Calculated properties

orthorhombic BeSiP2 (Pna2_1), temperature: 300 by Boltzmann equation in r2SCAN → mean lattice thermal conductivity in r2SCAN at 300 K 103.0 W/(m K), lattice thermal conductivity in its worst direction at 300 K by the Boltzmann equation in r2SCAN 98.99 W/(m K), ratio of the best direction's lattice thermal conductivity to the worst's at 300 K by the Boltzmann equation in r2SCAN 1.07, mean width of the phonons, as a share of their frequency, at 300 K by the Boltzmann equation in r2SCAN 0.25 %, share of the lattice thermal conductivity that is tunnelling between modes at 300 K by the Boltzmann equation in r2SCAN 0.14 %
BeWN2 (R3m), temperature: 300 by Boltzmann equation in r2SCAN → mean lattice thermal conductivity in r2SCAN at 300 K 47.9 W/(m K), lattice thermal conductivity in its worst direction at 300 K by the Boltzmann equation in r2SCAN 37.41 W/(m K), ratio of the best direction's lattice thermal conductivity to the worst's at 300 K by the Boltzmann equation in r2SCAN 1.42, mean width of the phonons, as a share of their frequency, at 300 K by the Boltzmann equation in r2SCAN 1.01 %, share of the lattice thermal conductivity that is tunnelling between modes at 300 K by the Boltzmann equation in r2SCAN 0.18 %
tetragonal SnAl2ZnP4 (I-4), temperature: 300 by Boltzmann equation in r2SCAN → mean lattice thermal conductivity in r2SCAN at 300 K 29.8 W/(m K), lattice thermal conductivity in its worst direction at 300 K by the Boltzmann equation in r2SCAN 29.44 W/(m K), ratio of the best direction's lattice thermal conductivity to the worst's at 300 K by the Boltzmann equation in r2SCAN 1.02, mean width of the phonons, as a share of their frequency, at 300 K by the Boltzmann equation in r2SCAN 0.60 %, share of the lattice thermal conductivity that is tunnelling between modes at 300 K by the Boltzmann equation in r2SCAN 0.25 %
cubic TaKO3, temperature: 300 by Boltzmann equation in r2SCAN → mean lattice thermal conductivity in r2SCAN at 300 K 9.6 W/(m K), lattice thermal conductivity in its worst direction at 300 K by the Boltzmann equation in r2SCAN 9.56 W/(m K), ratio of the best direction's lattice thermal conductivity to the worst's at 300 K by the Boltzmann equation in r2SCAN 1.00, mean width of the phonons, as a share of their frequency, at 300 K by the Boltzmann equation in r2SCAN 2.52 %, share of the lattice thermal conductivity that is tunnelling between modes at 300 K by the Boltzmann equation in r2SCAN 6.63 %; vs experiment: thermal conductivity = 13.1 W/(m K) (300 K)
Ca2Ta2O7 (P21), temperature: 300 by Boltzmann equation in r2SCAN → mean lattice thermal conductivity in r2SCAN at 300 K 2.4 W/(m K), lattice thermal conductivity in its worst direction at 300 K by the Boltzmann equation in r2SCAN 1.70 W/(m K), ratio of the best direction's lattice thermal conductivity to the worst's at 300 K by the Boltzmann equation in r2SCAN 1.81, mean width of the phonons, as a share of their frequency, in r2SCAN at 300 K 2.7 %, share of the lattice thermal conductivity that is tunnelling between modes at 300 K by the Boltzmann equation in r2SCAN 28.80 %
hexagonal Nb3YO6 (P6_322), temperature: 300 by Boltzmann equation in r2SCAN → mean lattice thermal conductivity in r2SCAN at 300 K 27.0 W/(m K), lattice thermal conductivity in its worst direction at 300 K by the Boltzmann equation in r2SCAN 11.73 W/(m K), ratio of the best direction's lattice thermal conductivity to the worst's at 300 K by the Boltzmann equation in r2SCAN 2.95, mean width of the phonons, as a share of their frequency, at 300 K by the Boltzmann equation in r2SCAN 0.45 %, share of the lattice thermal conductivity that is tunnelling between modes at 300 K by the Boltzmann equation in r2SCAN 1.35 %
orthorhombic CuBiBaTe3 (Pnma), temperature: 300 by Boltzmann equation in r2SCAN → mean lattice thermal conductivity in r2SCAN at 300 K 0.65 W/(m K), lattice thermal conductivity in its worst direction at 300 K by the Boltzmann equation in r2SCAN 0.40 W/(m K), ratio of the best direction's lattice thermal conductivity to the worst's at 300 K by the Boltzmann equation in r2SCAN 2.64, mean width of the phonons, as a share of their frequency, at 300 K by the Boltzmann equation in r2SCAN 4.83 %, share of the lattice thermal conductivity that is tunnelling between modes at 300 K by the Boltzmann equation in r2SCAN 26.30 %
ZrSn2O6 (Cmmm), temperature: 300 by Boltzmann equation in r2SCAN → mean lattice thermal conductivity in r2SCAN at 300 K 25.1 W/(m K), lattice thermal conductivity in its worst direction at 300 K by the Boltzmann equation in r2SCAN 20.38 W/(m K), ratio of the best direction's lattice thermal conductivity to the worst's at 300 K by the Boltzmann equation in r2SCAN 1.64, mean width of the phonons, as a share of their frequency, at 300 K by the Boltzmann equation in r2SCAN 1.12 %, share of the lattice thermal conductivity that is tunnelling between modes at 300 K by the Boltzmann equation in r2SCAN 2.76 %
Sr3Ge2O7 (I4/mmm), temperature: 300 by Boltzmann equation in r2SCAN → mean lattice thermal conductivity in r2SCAN at 300 K 7.8 W/(m K), lattice thermal conductivity in its worst direction at 300 K by the Boltzmann equation in r2SCAN 5.15 W/(m K), ratio of the best direction's lattice thermal conductivity to the worst's at 300 K by the Boltzmann equation in r2SCAN 1.76, mean width of the phonons, as a share of their frequency, at 300 K by the Boltzmann equation in r2SCAN 2.50 %, share of the lattice thermal conductivity that is tunnelling between modes at 300 K by the Boltzmann equation in r2SCAN 7.00 %
monoclinic GdSiBO5 (P2_1/c), temperature: 300 by Boltzmann equation in r2SCAN (remark: without scattering by spins) → mean lattice thermal conductivity in r2SCAN at 300 K 8.3 W/(m K), lattice thermal conductivity in its worst direction at 300 K by the Boltzmann equation in r2SCAN 7.51 W/(m K), ratio of the best direction's lattice thermal conductivity to the worst's at 300 K by the Boltzmann equation in r2SCAN 1.23
rhombohedral ScBO3 (R32), temperature: 300 by Boltzmann equation in r2SCAN → mean lattice thermal conductivity in r2SCAN at 300 K 11.8 W/(m K), lattice thermal conductivity in its worst direction at 300 K by the Boltzmann equation in r2SCAN 11.64 W/(m K), ratio of the best direction's lattice thermal conductivity to the worst's at 300 K by the Boltzmann equation in r2SCAN 1.04, mean width of the phonons, as a share of their frequency, at 300 K by the Boltzmann equation in r2SCAN 1.20 %, share of the lattice thermal conductivity that is tunnelling between modes at 300 K by the Boltzmann equation in r2SCAN 5.00 %; vs experiment: ScBO3 (R-3c): thermal conductivity = 23 W/(m K) (along c, 300 K, absolute steady-state longitudinal heat flow)
monoclinic BeAs2 (C2/c), temperature: 300 by Boltzmann equation in r2SCAN → mean lattice thermal conductivity in r2SCAN at 300 K 44.92 W/(m K), lattice thermal conductivity in its worst direction at 300 K by the Boltzmann equation in r2SCAN 39.63 W/(m K), ratio of the best direction's lattice thermal conductivity to the worst's at 300 K by the Boltzmann equation in r2SCAN 1.23, mean width of the phonons, as a share of their frequency, in r2SCAN at 300 K 0.3 %, share of the lattice thermal conductivity that is tunnelling between modes at 300 K by the Boltzmann equation in r2SCAN 0.36 %